Crystal  Space group  System  measured  Method  Remark  Computed smallest direct gap [eV]
Al2PAs  P3m1, No. 156  (11-20) facet, 11.8 Å film  -  PBE  -  1.655
La2CdSnO6  P21/c  (001) surface, 6.0 Å film  -  PBE0@PBE  -  4.245
SrB6 (strontium hexaboride)  Pm-3m, No. 221  -  band gap 1.15 eV (cubic hexaboride, single crystal, ARPES)  r2SCAN  doubtful: the gap is so narrow that the bands may be crossed or inverted  0.024
theta-alumina  C2/m, No. 12  (100) facet, 17.4 Å film  bulk Al2O3 (α, R-3c): band gap 8.8 eV (300 K)  HSE06@PBE  -  6.475
ZrHfO4  I-4m2  -  -  HSE06@PBE  -  6.239
WMoTe4  C2/m, No. 12  isolated sheet, 2 layers  -  SCAN  -  1.097
SnPbO2  P4/nmm  -  -  HSE06@PBE  -  2.390
SiO2 (silica)  -  slab cut parallel to the (001) plane, about 9 Å thick, with S for the outermost O  -  PBE  -  2.889